{"compound": "Mg2CdZnTe4", "space_group": "I-42m", "method": "LC-ωPBE", "computed Eg [eV]": 7.0}
{"compound": "ZrPtGe2", "space_group": "P4/nmm", "method": "MACE-MPA-0 (machine-learned potential)", "ΔHf [eV per atom]": -0.7}
{"compound": "monoclinic Al2B2NAs3", "space_group": "Cm, No. 8", "method": "r²SCAN", "remark": "without LO-TO splitting", "highest Γ-point phonon frequency [cm-1]": 1073}
{"compound": "monoclinic KNaLi2Be4Sb4", "space_group": "C2/m, No. 12", "method": "r²SCAN", "remark": "doubtful: this method may have relaxed the cell to another structure than the given one", "εs": 15}
{"compound": "triclinic CdHg5S2Se4", "space_group": "P1, No. 1", "system": "(001) biaxial strain, ε∥ = +1%, ε⊥ = 0", "method": "Stillinger-Weber (force field)", "E(ε) − E(0) [meV atom⁻¹]": 2.131, "mean biaxial stress (tension positive) [GPa]": 1.251}
{"compound": "tetragonal Ti3Pt4", "space_group": "I4/mmm, No. 139", "method": "LDA (VWN)", "near-Fermi-level density of states (DOS, window half-width ≈ 0.2 eV) [states/eV per atom]": 0.783}
{"compound": "Pb2As2STe4", "space_group": "R3m", "method": "r²SCAN+rVV10", "min. optical phonon freq. at Γ (imag. as negative) [cm-1]": 19.32}
{"compound": "Cd3Zr", "space_group": "P4/mmm", "method": "GGA-PBEsol", "remark": "doubtful", "ρ × λ parallel to the c axis [10⁻¹⁶ Ω m²]": 22.43}
{"compound": "SrAg2Y", "space_group": "Fm-3m", "method": "r²SCAN", "electron mean free path (EMFP) at 300 K [nm]": 6.070}
{"compound": "delafossite AgAlO2", "space_group": "R-3m, No. 166", "system": "+1.5% [0001]/[11-20] shear strain", "observed": "unstrained AgAlO2 (R-3m): optical gap = 3.6 eV (powder, diffuse reflectance)", "method": "r²SCANh", "computed Eg [eV]": 2.6}
{"compound": "InAlPBi", "space_group": "Pmc21", "method": "r²SCAN", "average volume per atom [Å³ per atom]": 28}
{"compound": "orthorhombic La2S2Se", "space_group": "Immm, No. 71", "method": "PET-OMat-S+D3(BJ) (machine-learned potential)", "bulk elastic modulus [GPa]": 49}
{"compound": "hexagonal NaSnN", "space_group": "P63mc, No. 186", "observed": "volume = 17.44 Å³/atom (220 K, diffraction)", "method": "PBEsol+D3(BJ)", "average volume per atom [Å³ per atom]": 17}
{"compound": "tetragonal GaAl4N2P3", "space_group": "I-4m2, No. 119", "system": "ε_biax = +1.6% in the (001) plane", "method": "PET-OMat-S (machine-learned potential)", "E(ε) − E(0) [meV atom⁻¹]": 3.654, "mean biaxial stress (tension positive) [GPa]": 2.342}
{"compound": "cubic K2NaP", "space_group": "F-43m, No. 216", "method": "GGA-PBEsol", "remark": "doubtful", "relative permittivity εr (electronic contribution, averaged over directions)": 6.838, "n∞ (orientational average)": 2.615}
{"compound": "cubic WMo2Mn", "space_group": "F-43m, No. 216", "method": "r²SCAN", "average volume per atom [Å³ per atom]": 14}
{"compound": "hexagonal CaAlBiO", "space_group": "P63mc, No. 186", "method": "HSE06", "computed Eg [eV]": 1.4}
{"compound": "ferroelectric NaNO2", "observed": "highest zone-centre phonon = 1327 cm⁻¹ (powder, Raman)", "method": "GGA-PBEsol", "remark": "without LO-TO splitting", "highest Γ-point phonon frequency [cm-1]": 1341}
{"compound": "Ba3Pd3Zn3Ga2Si", "space_group": "Cm", "method": "WC", "remark": "doubtful: it includes the strain energy of another functional's geometry", "formation energy referenced to the R3m phases of BaPdZnGa and BaPdZnSi [meV atom⁻¹]": 3.374}
{"compound": "monoclinic BClBrI", "space_group": "P21/m, No. 11", "method": "HSE06+BSE", "ground-state direct-exciton binding energy [eV]": 2.718, "excitation energy of the lowest-lying bright excitonic state [eV]": 2.953}
{"compound": "cubic HfFe4Pd", "space_group": "F-43m, No. 216", "method": "LDA", "net magnetization [μB/atom]": 1.3}
{"compound": "CsLaTe2", "space_group": "R3m", "system": "+2.4% uniaxial strain along [11-20]", "method": "GGA-PBEsol", "average volume per atom [Å³ per atom]": 42}
{"compound": "hexagonal HfTiNS", "space_group": "P63mc, No. 186", "method": "r²SCAN", "computed Eg [eV]": 0.0}
{"compound": "Lu2PdAl6", "space_group": "P-3m1", "method": "optB88-vdW", "computed Eg [eV]": 0.0}